Crystal & Space group & Case & measured & Method & Calculated minimum direct band gap [eV] \\
\hline
(11$\bar{2}$0)-oriented B$_{2}$PSb surface & R3m & 8.6 Å thick layer & - & LDA & 0.461 \\
tetragonal BiOCl & P4/nmm & - & smallest direct gap 3.5 eV (298 K, optical absorption) & PBE0@PBE & 4.821 \\
(11$\bar{2}$0)-oriented In$_{5}$NAs$_{3}$Sb surface & R3m & 6.3 Å thick layer & - & r2SCAN+SOC & 0.801 \\
LiCl$_{2}$ & P$\bar{1}$ & - & - & HISS & 5.045 \\
Cd$_{2}$HgSe$_{2}$Te & Cm & - & - & HSE06 & 0.764 \\
(11$\bar{2}$0)-oriented KMg$_{2}$Cd$_{2}$As$_{3}$ surface & R$\bar{3}$m & 6.6 Å thick layer & - & HISS & 1.521 \\
(100)-oriented BaSrCdPBi surface & Cmc2$_{1}$ & 6.9 Å thick layer & - & HSE06 & 0.586 \\
BeSiSb2 & I-42d & (110) surface, 12.3 Å film & - & LAK & 0.972 \\
(001)-oriented CsHg$_{2}$GaSe$_{4}$ surface & I222 & 4.6 Å thick layer & - & HISS & 3.558 \\
(010)-oriented MgCdO$_{2}$ surface & Pmmn & 9.0 Å thick layer & - & HSE06 & 3.005 \\
(110)-oriented Ca$_{2}$Ti$_{3}$O$_{8}$ surface & C2/m & 15.7 Å thick layer & - & HISS & 5.269 \\
(010)-oriented Cd$_{3}$Zn$_{2}$Se$_{2}$Te$_{3}$ surface & Imm2 & 8.7 Å thick layer & - & HISS & 2.303 \\
BaSiTe3 & P-1 & (100) surface, 16.9 Å film & - & HSE06 & 1.848 \\
CaCl2-type platinum dioxide & - & - & - & HSE06 & 2.323 \\
(001)-oriented NaSO$_{4}$ surface & P$\bar{1}$ & 17.3 Å thick layer & - & PBEsol & 3.872 \\
(11$\bar{2}$0)-oriented BaSrBiAt surface & R3m & 10.0 Å thick layer & - & sX-LDA & 0.835 \\
(100)-oriented SrO$_{3}$ surface & Aea2 & 14.7 Å thick layer & - & HSE06 & 4.453 \\
(010)-oriented In$_{3}$Al$_{2}$As$_{4}$Sb surface & Imm2 & 4.3 Å thick layer & - & r2SCAN+D3(BJ) & 1.482 \\
HfTiPt2Se8 & C2 & - & - & PBEsol & 0.638 \\
(001)-oriented InAlSe$_{2}$ surface & C2/c & 22.1 Å thick layer & - & HSE06 & 1.570 \\
(10$\bar{1}$0)-oriented Cd$_{3}$SSe$_{2}$ surface & P6$_{3}$mc & 7.3 Å thick layer & - & PBEsol & 1.337 \\
Ga$_{2}$Al$_{3}$Sb$_{5}$ & I$\bar{4}$m2 & - & - & HISS & 1.694 \\
(101)-oriented LiYS$_{2}$ surface & I4$_{1}$/amd & 9.7 Å thick layer & - & HSE06 & 3.520 \\
AgSbS$_{2}$ (silver antimony sulfide) & P2/c & (100) surface, 9.8 Å thick layer & bulk AgSbS2 (miargyrite, monoclinic, Cc): band gap 1.72 eV (powder, diffuse reflectance spectroscopy) & HSE06 & 1.788 \\
(100)-oriented CsTl$_{2}$NbTe$_{4}$ surface & I$\bar{4}$2m & 16.4 Å thick layer & - & HISS & 2.118 \\
ScIn$_{2}$N$_{3}$ & Immm & - & - & HSE06 & 2.486 \\
(11$\bar{2}$0)-oriented RbAlPH surface & P6$_{3}$mc & 4.0 Å thick layer & - & PBEsol & 2.293 \\
(100)-oriented Na$_{2}$HgSnSe$_{4}$ surface & I$\bar{4}$ & 6.7 Å thick layer & - & HSE06 & 3.060 \\
Cu$_{2}$O (cuprous oxide) & Cmcm & (100) surface, 3.7 Å thick layer & bulk Cu2O (cubic, Pn-3m): band gap 2.17 eV (298 K) & HSE06 & 2.162 \\
LaTaO4 & I41/a & (001) surface, 11.5 Å film & - & HSE06 & 6.048 \\
(010)-oriented CdZn$_{3}$S$_{3}$Te surface & Cm & 7.9 Å thick layer & - & r2SCAN & 2.427 \\
InGa$_{4}$As$_{5}$ & I$\bar{4}$m2 & - & Ga0.8In0.2As (alloy, F-43m): band gap 1.13 eV (film, 300 K, direct, epitaxial single crystal on (100) GaAs, n = 1e17 to 1e18 cm-3, electroreflectance) & HISS+SOC & 1.241 \\